DFT results

| compound | space group | case | method | remark | result | experiment |
|---|---|---|---|---|---|---|
| monoclinic Sn2CdZnO4 | No. 6 | - | DFT (PBEsol) | - | calculated minimum direct band gap 0.804 eV | - |
| rhombohedral MoCoAl10 | No. 148 | - | DFT (PBE) | - | density of electronic states g(E) within roughly 0.4 eV on either side of the Fermi level 0.453 states/eV per atom | - |
| tetragonal KCuTiN2 | No. 115 | -0.5% biaxial strain in the (001) plane | DFT-LDA | doubtful | mean in-plane normal stress in the tension-positive convention -1.484 GPa | - |
| tetragonal TlInClBr | No. 99 | - | DFT (PBE) | - | heat of formation -0.85 eV atom⁻¹ | - |
| hexagonal ordered Ge0.5Si0.5O2 | No. 173 | at 6 GPa | DFT (PBE) | - | ΔV/V -10.96 % | - |
| beta′-AgZn | Pm-3m | -1% uniaxial strain along [111] | DFT (r2SCAN) | - | average volume per atom 15.4 Å³/atom | unstrained AgZn (Pm-3m): volume 15.72 Å³/atom (diffraction) |
| trigonal HfSSe | No. 156 | - | DFT-LDA | - | compression modulus 45 GPa | - |
| trigonal ScBSb2 | No. 156 | - | DFT (r2SCAN) | - | electronic density of states at the Fermi level N(EF) 0.699 states/eV per atom; average electron speed at the Fermi level 2.640 10⁵ m/s | - |
| orthorhombic AuTe2I | No. 51 | - | DFT (r2SCAN) | - | unit-cell parameter a 12.99 Å; unit-cell edge length b 4.091 Å; c lattice constant 4.805 Å; ρ 7.531 g/cm^3; average distance from each atom to its closest neighbor 2.892 Å; shortest Au–X distance (X in the first shell) 2.713 Å | a = 12.579, b = 4.056, c = 4.741 Å (diffraction, on the paper's own axes) |
| MoN | P63/mmc | +2.4% uniaxial strain along [0001] | SevenNet-0 (machine-learned potential) | - | average volume per atom 10.3 Å³/atom | unstrained MoN (P63mc): volume 10.01 Å³/atom (diffraction) |
| orthorhombic ordered GaP0.75Sb0.25 | No. 38 | - | MACE-MPA-0 (machine-learned potential) | without LO-TO splitting | highest-frequency Γ mode without LO–TO splitting 342 cm-1 | - |
| cubic gallium arsenide | - | - | GW (G0W0 from PBE) | - | calculated band gap 0.93 eV | band gap 1.42 eV (298 K, direct) |
| monoclinic In2PtBi2 | No. 15 | +3.6% biaxial strain in the (001) plane, other dimensions held | PET-OMat-S (machine-learned potential) | - | strain energy 20.67 meV atom⁻¹; mean in-plane normal stress in the tension-positive convention 2.981 GPa | - |
| cubic ordered Ge0.125Si0.875 | No. 215 | -1.5% biaxial strain in the (001) plane | PET-OMat-S (machine-learned potential) | - | average volume per atom 20.4 Å³/atom | - |
| cubic HfNF | No. 216 | -3.6% uniaxial strain along [111], other dimensions held | GW (G0W0 from LDA) | doubtful: the step to a band edge, which was taken from another method's bands, may not hold here | calculated band gap 5.60 eV | - |
| triclinic LuAgTa4O12 | No. 2 | - | HSE06+D3(BJ)-ATM | - | calculated minimum direct band gap 4.030 eV | - |
| NiAl | P-6m2 | - | DFT (PBEsol) | - | heat of formation -0.48 eV atom⁻¹ | NiAl (B2, Pm-3m): formation enthalpy -120 kJ/mol, or -0.61 eV/atom |
| rhombohedral Sc5B2N7 | No. 160 | - | PET-OMat-S (machine-learned potential) | - | heat of formation -1.02 eV atom⁻¹ | - |
| hexagonal Ru2CO | No. 187 | - | WC | - | density of electronic states g(E) within roughly 0.2 eV on either side of the Fermi level 0.876 states/eV per atom | - |
| sulvanite-type copper tantalum selenide | - | - | LDA+U | - | average volume per atom 21.2 Å³/atom | - |
| BSbO4 | I41/amd | - | DFT-LDA | - | compression modulus 224 GPa | - |
| monoclinic Ta2NbN3 | No. 8 | - | DFT (PBE) | - | unit-cell parameter a 7.726 Å; unit-cell edge length b 2.954 Å; c lattice constant 5.879 Å; ρ 12.57 g/cm^3; average distance from each atom to its closest neighbor 2.232 Å; ∠(a, c) of the conventional cell 102.0 deg | - |
| trigonal RbAg3O2 | No. 164 | - | DFT (PBE) | - | heat of formation -0.42 eV atom⁻¹ | - |
| tetragonal Pb2CoZnSe4 | No. 123 | - | revTPSS | - | density of electronic states g(E) within roughly 0.2 eV on either side of the Fermi level 0.362 states/eV per atom; spin polarisation near the Fermi level -59.32 % | - |
| orthorhombic CaAgO2 | No. 67 | -2.4% uniaxial strain along [001] | DFT (PBEsol) | - | unit-cell parameter a 6.886 Å; unit-cell edge length b 9.075 Å; c lattice constant 3.312 Å; ρ 5.775 g/cm^3; average distance from each atom to its closest neighbor 2.192 Å; shortest Ag–X distance (X in the first shell) 2.092 Å | - |
| wurtzite beryllium telluride | No. 186 | - | DFT (PBEsol) | - | compression modulus 61 GPa | BeTe (F-43m): bulk modulus 66.8 GPa |
| tetragonal LiSb2NbO6 | No. 99 | - | DFT (PBE) | - | CBM effective mass 0.59 m_0 | - |
| trigonal Hg4SSeTe2 | No. 156 | - | DFT (PBE) | - | average volume per atom 32.8 Å³/atom | - |
| hexagonal Sc2LuAlO6 | No. 187 | - | PET-MAD-S 1.6 (machine-learned potential) | - | average volume per atom 11.9 Å³/atom | - |
| KBa4Sb3O | I4/mcm | - | DFT (PBE) | - | unit-cell parameter a 8.933 Å; c lattice constant 16.74 Å; ρ 4.823 g/cm^3; average distance from each atom to its closest neighbor 2.877 Å | a = 8.824, c = 16.594 Å |
| tetragonal Lu2ScAlO6 | No. 87 | - | TPSS | - | CBM effective mass 0.50 m_0 | - |
| orthorhombic Nb2CrSi6 | No. 21 | - | MACE-MPA-0 (machine-learned potential) | - | average volume per atom 13.9 Å³/atom | - |